Computed values

We ran B3LYP on Cd5Hg2STe6 (No. 8) (+2.4% biaxial strain in the (001) plane) and found that its theoretical min. direct gap is 1.071 eV.
We ran DFT-PBEsol on Au2AgZn (No. 123) and found that its ΔEf is -0.16 eV per atom.
When VZrCN (No. 160) (-1% uniaxial strain along [0001]) is calculated with DFT-r2SCAN, the mean ε_trans is 0.253 %.
When Ag12In3Sn (No. 123) is calculated with BLYP, the theoretical energy gap is 0.00 eV.
We ran vdW-DF-cx on RuWO5 (No. 15) and found that its D(E) averaged from about 0.4 eV below to about 0.4 eV above EF is 0.552 states/eV per atom.
When CsMnBiCl6 (P312) is calculated with TASK (remark: doubtful), the me* is 2.30 m_e.
When CrPd2 (No. 11) (+1.2% biaxial strain in the (001) plane) is calculated with DFT-PBEsol, the average volume per atom is 14.2 A^3/atom.
We ran MACE-MPA-0 (machine-learned potential) on FePtPdCu (I-4m2) (remark: without LO-TO splitting) and found that its ω_max(Γ) is 219 cm⁻¹.
We ran HSEsol on IrCo2PdGa4 (No. 12) (C2/m order) and found that its magnetic moment is 0.36 Bohr magnetons per atom.
When Ba2IrPtO6 (No. 225) is calculated with DFT-PBEsol, the density is 9.512 g/cm^3, the mean nearest-neighbour distance is 2.176 angstrom and the lattice constant a is 8.089 angstrom.
When MoSi2-type Ti2Pd is calculated with DFT-r2SCAN, the D(E) averaged from about 0.2 eV below to about 0.2 eV above EF is 0.590 states/eV per atom and the average vF is 4.501 10⁵ m/s.
When Li2Ba2AsBi (No. 40) is calculated with DFT-HSE06, the theoretical energy gap is 1.20 eV.
When fluorite CaF2 (-0.5% uniaxial strain along [111]) is calculated with DFT-HSE06, the me* is 0.55 m_e.
When In6Al2O (No. 225) (on the lattice of Sc6Al2O) is calculated with DFT-r2SCAN, the G_VRH is 17.62 GPa, the polycrystalline Young's modulus (Hill) is 50.03 GPa, the elastic stiffness constant C11 is 121.8 GPa, the elastic stiffness constant C12 is 94.26 GPa, the elastic stiffness constant C44 is 20.80 GPa and the Poisson's ratio (Hill) is 0.419.
When ordered WSe1.5Te0.5 (No. 160) is calculated with r2SCAN+rVV10, the ΔEf is -0.45 eV per atom.
When LaLuAl2O6 (No. 164) (at 20 GPa) is calculated with DFT-PBEsol, the theoretical energy gap is 3.65 eV.
We ran DFT-PBEsol on Sc4AuNi2Zn (No. 166) and found that its D(E) averaged from about 0.2 eV below to about 0.2 eV above EF is 0.769 states/eV per atom, its G_VRH is 36.88 GPa, its polycrystalline Young's modulus (Hill) is 99.34 GPa, its elastic stiffness constant C11 is 163.9 GPa, its elastic stiffness constant C12 is 84.22 GPa and its elastic stiffness constant C13 is 79.94 GPa.
When VRu4Ge3 (No. 139) is calculated with DFT-PBEsol (remark: doubtful), the spin polarization near the Fermi level is 72.97 %.
We ran WC on W2RuCo3 (No. 166) (on the lattice of Nb2RuCo3) and found that its theoretical energy gap is 0.00 eV.
When AgBC4N4 (No. 215) (at 6 GPa) is calculated with TASK (remark: doubtful), the me* is 2.96 m_e.
We ran PET-OMAD-S (machine-learned potential) on Cr3Si-type Ti3Pt and found that its average volume per atom is 15.4 A^3/atom. Measurements on Ti3Pt (Pm-3n) find a volume of 15.91 Å³/atom (diffraction).
When Mn5Pt (Cmmm) is calculated with LDA (VWN), the magnetic moment is 0.00 Bohr magnetons per atom.
When LaZrCo2Ge2 (P-3m1) is calculated with MACE-MPA-0 (machine-learned potential) (remark: without LO-TO splitting), the ω_max(Γ) is 203 cm⁻¹.
We ran PET-OMat-S (machine-learned potential) on FeNi9Cu2 (P4/mmm) (-1.2% uniaxial strain along [001]) and found that its average volume per atom is 10.9 A^3/atom.
We ran r2SCAN+rVV10 on ScTaCo (No. 125) and found that its average volume per atom is 16.5 A^3/atom.
When La4Ag3Li (No. 25) is calculated with DFT-PBEsol (remark: doubtful: it relaxed to a cell whose proportions differ from the given one's by over 8%), the ΔEf is -0.12 eV per atom.
When Sr2NiH4 (I4/mmm) is calculated with DFT-PBEsol, the bulk modulus K is 39 GPa.
We ran r2SCAN+SOC on TiNi6Ga (No. 123) and found that its D(E) averaged from about 0.2 eV below to about 0.2 eV above EF is 0.766 states/eV per atom.
When C8H9N3O2Se2 (No. 2) is calculated with HSE06+D3(BJ), the theoretical min. direct gap is 3.312 eV, the G_VRH is 5.40 GPa, the polycrystalline Young's modulus (Hill) is 14.19 GPa and the Poisson's ratio (Hill) is 0.314.
When Al2B2NAs3 (No. 38) is calculated with AM05, the D(E) averaged from about 0.2 eV below to about 0.2 eV above EF is 0.136 states/eV per atom.
We ran PET-OMAD-S (machine-learned potential) on Ruddlesden-Popper Ca3Ti2O7 (at 20 GPa) and found that its average volume per atom is 10.6 A^3/atom.
We ran mTASK on VReSe3Te (Pm) and found that its D(E) averaged from about 0.2 eV below to about 0.2 eV above EF is 0.236 states/eV per atom.